According to PBEsol, θ-CuAl<sub>2</sub> (space group I4/mcm, #140) (at 9 GPa) has a volume of 13 Å³ per atom. Experimentally, CuAl2 (I4/mcm) at ambient pressure has a volume of 14.96 Å³/atom (diffraction).